Formula & Space group & System & observed & Theory & Result \\
\hline
WHf$_3$Sr$_{24}$O$_{32}$ & P4/mmm & - & - & r²SCAN & volumetric mass density 5.34 g/cc; energy above the convex hull of competing phases 54 meV atom⁻¹; cohesive energy E$_c$ 5.76 eV atom⁻¹ \\
InAg$_5$Mg$_4$ & R$\bar{3}$m & (0001) surface & - & r²SCAN & surface energy γ 1.01 J/m² \\
MoTa$_{16}$Cr$_{15}$O$_{88}$ & R3m & - & - & r²SCAN+rVV10 & volumetric mass density 5.09 g/cc; energy above the convex hull of competing phases 1 meV atom⁻¹; cohesive energy E$_c$ 6.11 eV atom⁻¹ \\
NiHfSi & Pnma & (101) surface, ISPIN = 1 & - & r²SCAN & surface energy γ 2.32 J/m² \\
beta-SiC & - & Cr replacing Si & - & the study of a defect in HSE06 (with r²SCAN's lattice and size correction) & HSE06 donor ionization energy 2.05 eV; ionisation energy of the defect's deepest level with respect to the nearer band edge (HSE06) 0.18 eV \\
ordered HgSe$_{0.5}$S$_{0.5}$ & P$\bar{4}$m2 & - & - & r²SCAN+rVV10 & volumetric mass density 7.80 g/cc; energy above the convex hull of competing phases 38 meV atom⁻¹; cohesive energy E$_c$ 2.03 eV atom⁻¹; DOS at the Fermi level 0.01 per eV per atom \\
δ′-SrSiO3 & P21/c & - & - & r²SCAN+rVV10 & elongation of the Wulff polyhedron 1.07; flatness of the Wulff construction 1.023; Wulff area fraction of the main facet family 28 %; weighted surface energy of the Wulff shape 1.05 J/m²; formation energy ΔE$_f$ for a 5 nm crystallite -3.182 eV atom⁻¹; sphericity (Wulff construction) 0.92 \\
Mn3GaC & Pm-3m & - & ordered moment 1.54 μB (powder, for Mn, 150 K, neutron diffraction), saturation moment per atom 0.852 μB (cubic perovskite, ferromagnetic cubic phase) & r²SCAN & maximum local magnetic moment 3.07 Bohr magnetons; saturation magnetization 0.00 T; magnitude of the spin polarisation P at the Fermi energy 0.00 %; E(lowest non-FM order) − E(FM) -16 meV per magnetic atom \\
Nb3Sb2Te5 & I-43m & - & - & r²SCAN+rVV10 & formation enthalpy -0.49 eV atom⁻¹ \\
Hf$_4$ThN$_6$ & Cmcm & neutral N vacancy, nitrogen chemical potential at its upper limit & - & r²SCAN & defect formation energy 3.54 eV \\
AgRhTe4 & P2/m & (111) surface & - & r²SCAN+rVV10 & work function 4.95 eV \\
LuYO3 & P3m1 & - & - & an estimate of Ce³⁺'s light (r²SCAN+U ΔSCF and a learned potential's force constants, scaled to measurement) & estimated photon energy of 5d → 4f emission from trivalent cerium 2.64 eV \\